SbB3N4 [#44] by PBE+D3(BJ) => mean atomic volume 13 Å³ per atom
cubic barium titanate [#221] by PBE0 => calculated lowest direct band-gap energy E_dir 3.975 eV [experiment: band gap 3.41 eV (thermal gap from high-temperature equilibrium conductivity (above 600 C), conductivity minimum vs PO2)]
Na2Sr2CS [#174] by SevenNet-l3i5+D3(BJ) (machine-learned potential) => lowest ω_opt(Γ) (< 0 if imaginary) 76.78 1/cm
Pb2SeTe [#123] by AM05 (remark: doubtful: the gap is so narrow that the bands may be crossed or inverted) => calculated lowest direct band-gap energy E_dir 0.028 eV [experiment: PbSe0.5Te0.5 (alloy, Fm-3m): band gap 0.3 eV (300 K, optical gap)]